Calculations on scandium indium aluminum nitride (ScInAlN3) (P-3m1) (P-3m1 configuration, 17% heteroatomic pairs) with GGA-PBEsol yield a V/N of 10.7 Å³/atom.
With HSE06 hybrid DFT, we obtain for scandium orthotantalate (I-4m2) a computed lowest direct band-gap energy E_dir of 4.401 eV.
Calculations on cubic perovskite lead metastannate with RPBE yield a lowest zone-center optical phonon frequency (negative if imaginary) of -128.7 1/cm.
Calculations on face-centered cubic elemental lead with GGA-PBE yield a unit cell dimension a of 5.050 Å, a D_calc of 10.69 g/cm3, a mean nearest-neighbour distance of 3.571 Å and a minimum distance from Pb to any other atom of 3.571 Å. Experiment gives it a = 4.95 Å (298 K, bulk) and a density of 11.35 g/cm³ (at STP).
Calculations on TaGe2 (P6222) with r²SCAN+SOC yield a density of states within about 0.2 eV of the Fermi energy of 0.343 states/eV per atom.
Calculations on Sn2Ge2SSe3 (Pm) (+2.25% [001]/[100] shear strain) with GGA-PBE yield a m_e* of 0.30 mₑ.
Calculations on potassium lanthanum titanium oxide (KLaTi2O6) (P4/mmm) (under biaxial strain of -1% in the (001) plane) with PET-OMAD-S (machine-learned potential) yield a strain energy of 2.724 meV atom⁻¹ and an average of the two in-plane principal stresses (tension taken as positive) of -3.449 GPa.
With SCAN, we obtain for the Ni-Au-Sn compound Ni3Au3Sn2 (Pm) (remark: doubtful: it includes the strain energy of another functional's geometry) a ΔE_f of -0.01 eV atom⁻¹.
Calculations on half-Heusler MgAuSn (F-43m) with PBEsol+SOC yield a density of states within about 0.2 eV of the Fermi energy of 0.339 states/eV per atom and an average electron speed at the Fermi level of 9.625 10⁵ m/s.
With GGA-PBE, we obtain for ferric orthophosphate (Cmcm) (under biaxial strain of +1% in the (001) plane) a net magnetic moment μ of 0.81 μB per atom.
Calculations on PtGeSb2Te5 (P3m1) (-0.75% biaxial strain in the (0001) plane) with rev-vdW-DF2 yield a V/N of 28.0 Å³/atom.
With GGA-PBEsol, we obtain for cubic perovskite calcium hafnium oxide a computed band gap of 3.60 eV.
With HSE06 hybrid DFT, we obtain for ordered GaP0.5As0.5 (P3m1) a computed band gap of 1.88 eV. When GaP0.5As0.5 (alloy, F-43m) is measured, the band gap is 2.0 eV (300 K).
Calculations on W4Ag (I4/m) with EAM (force field) yield a Hill shear modulus of 120.5 GPa, a VRH Young's modulus of 312.1 GPa, an elastic constant C11 of 403.8 GPa, an elastic constant C12 of 160.0 GPa, an elastic constant C13 of 185.7 GPa and an elastic constant C33 of 418.9 GPa.
With GGA-PBEsol, we obtain for the Ta-Ru-Co-Al compound TaRuCoAl (P4mm) (under biaxial strain of +1.5% in the (001) plane) a density of states within about 0.2 eV of the Fermi energy of 0.519 states/eV per atom, an average electron speed at the Fermi level of 3.291 10⁵ m/s, a strain energy of 7.964 meV atom⁻¹ and an average of the two in-plane principal stresses (tension taken as positive) of 6.158 GPa.
Calculations on potassium scandium niobium oxide (KScNb2O6) (Amm2) with MACE-MPA-0 (machine-learned potential) yield a lowest zone-center optical phonon frequency (negative if imaginary) of 42.50 1/cm.